Crystal; Symmetry; System; Theory; Bulk modulus B0 [GPa]; experiment
Rb2AuBi; Cmcm; -; r2SCAN+rVV10; 17; -
CsAgCl2; Pa-3; -; r2SCAN; 8; -
Ti2TcSn; Fm-3m; -; r2SCAN; 160; -
ZnRh2Se4; Fd-3m; -; r2SCAN; 95; -
Mg2Ir2Sn; P4/mbm; -; r2SCAN; 127; -
Tl3LuNb2O8; P-3m1; -; r2SCAN+rVV10; 58; -
LiSc2NbC2; P6_3/mmc; -; r2SCAN; 69; -
NbMoN2; P6_3/mmc; -; r2SCAN; 349; -
EuIr4B4; P4_2/n; -; r2SCAN; 237; -
niobium dioxyfluoride; P3m1; -; r2SCAN; 87; NbO2F (alloy, Pm-3m): bulk modulus 24.8 GPa (synchrotron X-ray diffraction in a diamond anvil cell)
AuBe5-type LuCu5; -; -; r2SCAN; 129; -
Ti3Pd3Si2As; P-62m; -; r2SCAN; 168; -
MnPt5P; P4/mmm; -; r2SCAN; 227; -
Ca3Pt2Cu2Si4; Immm; -; r2SCAN; 96; -
SmCo2Ge2; I4/mmm; -; PBE; 125; -
Cs2HgSnS4; I-42m; -; r2SCAN+rVV10; 26; -
Lu2Zr2BS3; P-3m1; -; PBE; 116; -
EuYN2; P4/nmm; -; r2SCAN; 146; -
YCu2Si2; I4/mmm; -; r2SCAN; 125; -
lizardite (Mg3Si2O5(OH)4); P31m; -; r2SCAN+rVV10; 79; -
SiB4CP4; R3m; -; PBE; 170; -
Y2BiO2; I4/mmm; -; r2SCAN; 76; -
CaFe2P2; I4/mmm; without spin polarization; r2SCAN; 99; -
ZrOsSi; Pnma; -; PBE; 205; -
Mn2PdRhTe2; P-4m2; -; r2SCAN; 102; -
MgPtAu4; Amm2; -; r2SCAN; 150; -
ZnMoTeO6; P2_12_12; -; r2SCAN+rVV10; 71; -
BaFe2P2; I4/mmm; -; r2SCAN; 63; -
SnVF8; C2/m; -; r2SCAN+rVV10; 59; -
LiMo2O4; C2/m; -; r2SCAN+rVV10; 130; -
Cs2PdF6; P-3m1; -; r2SCAN+rVV10; 30; -
Tm3Mg4Ag2; P-62m; -; PBE; 53; -